* tetragonal TiVIn (space group I4mm): r2SCAN meta-GGA average DOS within approximately ±0.4 eV of the Fermi level 0.578 states/eV per atom, spin polarisation in the vicinity of the Fermi level -34.09 %, polycrystalline shear modulus in the Voigt-Reuss-Hill approximation 72.08 GPa, E_VRH 177.8 GPa, maximum spin magnetic moment on a single atom 1.829 μ_B, E_mix (ref. V2In and Ti2In, both I4/mmm) -28.18 meV/atom
* Ti2Pd9Ge (space group P4/mmm), Zn substituting for Pd (site 3 of 4), 1 in 36: r2SCAN meta-GGA unit-cell parameter a 3.906 angstrom, c-axis length 11.60 angstrom, mean distance between the dopant and its 12 nearest neighbours 2.730 angstrom, atomic volume change ΔΩ/Ω_0 -0.084 %
* tetragonal Sc4CNO2 (space group I4/mmm): r2SCAN meta-GGA average DOS within approximately ±0.2 eV of the Fermi level 0.182 states/eV per atom
* BiSb3Se4Te2, substitutional Br impurity at the Te site (next to 1 Bi and 5 Sb) in a sheet, 1 of 4 replaced: HSE06 hybrid DFT (remark: doubtful) net spin magnetization integrated over the cell 0.000 μ_B, maximum spin magnetic moment on a single atom 0.000 μ_B
* monoclinic TaMoSe4 (space group Cm), 2D sheet, layer number N = 1: rVV10 calculated energy gap 0.2 eV
* monoclinic Ti2IrSi2 (space group C2/m): HSE06 hybrid DFT calculated energy gap 0.0 eV
* orthorhombic YTiAu6 (space group Pmm2), neutral vacancy on the Y sublattice, supercell of 32 atoms: r2SCAN meta-GGA average DOS within approximately ±0.4 eV of the Fermi level 0.533 states/eV per atom
* cubic BaCaRuAlO6 (space group F-43m): GGA-PBEsol (remark: not the ground state) Hill-averaged Poisson ratio 0.258, polycrystalline longitudinal sound velocity 7.309 km/s, aggregate shear-wave velocity V_S 4.172 km/s, Debye temperature from elastic constants 612.2 K
* tetragonal Ti9TaPd17 (space group I4mm): r2SCAN meta-GGA unit-cell parameter a 9.679 angstrom, c-axis length 8.876 angstrom
* rhombohedral CaIn2SnO6 (space group R3), neutral vacancy on the In sublattice (site 1 of 2), supercell of 30 atoms: r2SCAN meta-GGA (remark: doubtful: the cell, or its vacuum, may be too small for this result) avg. 1NN radial relaxation around the defect (+ outward, − inward) 0.145 angstrom, largest host-atom relaxation distance 0.312 angstrom
* cubic MnAl12 (space group Im-3), substitutional Co impurity at the Mn site, 1 of 4 replaced: WC (remark: doubtful: it includes the strain energy of another functional's geometry) ΔE_sub 0.1 eV
* delafossite AgInO2 (space group R-3m), Bi substituting for Ag, 1 in 7: r2SCAN meta-GGA (remark: doubtful: differences from other cells or methods may come from unequal k-meshes, smearings or other settings) maximum spin magnetic moment on a single atom 0.277 μ_B
* NiPSe3 (space group C2/m): rVV10 (remark: not the ground state) E_form -0.1 eV atom⁻¹
* Ni7Al3 (space group C2/m), neutral Al vacancy (next to 2 Al and 10 Ni), 30-atom cell, Ni-rich: TM (remark: doubtful: it includes the strain energy of another functional's geometry) formation energy E_f 1.9 eV
* MoNiCu (space group P-6m2), (11-20) surface, 4.1 Å film: DFT-LDA WF 5.3 eV
* Sc2TiZn6 (space group P6/mmm), (10-10) surface, 12.8 Å film: r2SCAN meta-GGA average DOS within approximately ±0.2 eV of the Fermi level 0.598 states/eV per atom, spin polarisation in the vicinity of the Fermi level 1.72 %, maximum spin magnetic moment on a single atom 1.026 μ_B
* tetragonal Sr2SnO4 (space group P4_2/ncm): r²SCAN0 calculated maximum gap around the Fermi energy 5.840 eV, calculated energy separation between the highest filled and lowest empty states 5.840 eV [measured: Sr2SnO4 (Cmce): optical gap 4.6 eV (roughly, at an unstated temperature, by optical absorption)]
* tetragonal V3B2 (space group P4/mbm), substitutional As impurity at the vanadium site (12-fold site), 1 of 18 replaced: r2SCAN meta-GGA ΔE_sub 1.9 eV
* orthorhombic Y2BiSbO8 (space group Cmmm): HSE06 hybrid DFT E_form -2.2 eV atom⁻¹
* InAl3P4 (space group Cm), (010) surface, 7.9 Å film: mBEEF IP 6.2 eV
* rhombohedral Mg2ScSbO6 (space group R3), neutral vacancy on the Mg sublattice (site 2 of 2), supercell of 40 atoms: r2SCAN meta-GGA net spin magnetization integrated over the cell 2 μ_B, maximum spin magnetic moment on a single atom 0.310 μ_B
* tetragonal Y2IrNi (space group P4/mmm): GGA-PBEsol average DOS within approximately ±0.4 eV of the Fermi level 0.541 states/eV per atom
* HRhS2, substitutional P impurity at the S site (4-fold site) in a sheet, 1 of 16 replaced: vdW-DF3-opt2 (remark: doubtful) WF 5.6 eV
* MAX-phase Ti2GaC, substitutional Tl impurity at the Ga site, 1 of 8 replaced: GGA-PBEsol average DOS within approximately ±0.4 eV of the Fermi level 0.379 states/eV per atom
* trigonal YScPd2Ga2 (10-10) (space group P-3m1), slab thickness = 11.4 Å: WC (remark: doubtful: it includes the strain energy of another functional's geometry) surface energy σ 1.9 J/m^2
* Ba2Cu3BiO6 (space group P4/mmm), neutral Bi vacancy, 48-atom cell: r2SCAN meta-GGA avg. 1NN radial relaxation around the defect (+ outward, − inward) 0.177 angstrom, largest host-atom relaxation distance 0.199 angstrom
* tetragonal Cs2SnCl3Br (100) (space group I4mm), slab thickness = 13.7 Å: HSE06 hybrid DFT calculated energy gap 2.6 eV
* tetragonal MgBePb2P4 (space group I-4): r2SCAN meta-GGA E_form -0.1 eV atom⁻¹
* triclinic Ni12AlAgCu2 (space group P-1): HSE06 hybrid DFT total magnetic moment per atom 0.6 μB/atom
* orthorhombic LaInAl (space group Pnma), substitutional Tl impurity at the In site, 12.5% Tl-doped: r2SCAN meta-GGA average DOS within approximately ±0.4 eV of the Fermi level 0.638 states/eV per atom
* monoclinic Y8CoAu2 (space group C2/m): PET-OMat-S (machine-learned potential) cell volume per atom 26 Å³ per atom
* orthorhombic FeGeOSe (space group Pca2_1): r²SCAN+rVV10 (remark: not the ground state; doubtful) calculated energy gap 0.3 eV